First-principles data

- CsBrF2 (Pnnm, No. 58), biaxial ε_∥ = +1%, (010) plane: r2SCAN lowest ω_opt(Γ) (< 0 if imaginary) 25.79 cm-1, mean clamped-ion dielectric constant 2.257, static refractive index n(0) averaged over directions 1.502
- Hf3ZrO8 (C2/m, No. 12): PBEsol lowest ω_opt(Γ) (< 0 if imaginary) 78.90 cm-1
- Au2CdI4 (I-42m, No. 121), same cell size and shape as Ag2CdI4: LDA+SOC lowest ω_opt(Γ) (< 0 if imaginary) 24.99 cm-1
- MgZnGe2As4 (I-4, No. 82): MACE-MPA-0 (machine-learned potential) lowest ω_opt(Γ) (< 0 if imaginary) 61.72 cm-1
- Ba5Mg (P-62m, No. 189): PBEsol lowest ω_opt(Γ) (< 0 if imaginary) 37.54 cm-1
- TaPt2Ni (I-4m2, No. 119): PET-OMat-S (machine-learned potential) lowest ω_opt(Γ) (< 0 if imaginary) 117.7 cm-1
- beryllium oxide (P42/mnm, No. 136), -1% strain applied along the [110] axis: r2SCAN lowest ω_opt(Γ) (< 0 if imaginary) 186.7 cm-1
- alpha-silicon nitride, sheared by +6.75% between the [0001] and [11-20] axes: r2SCAN lowest ω_opt(Γ) (< 0 if imaginary) 201.5 cm-1, mean clamped-ion dielectric constant 4.040, static refractive index n(0) averaged over directions 2.010; vs experiment: unstrained Si3N4 (P63/m): electronic permittivity 4; unstrained Si3N4 (α, P31c): refractive index 2.1 (single crystal)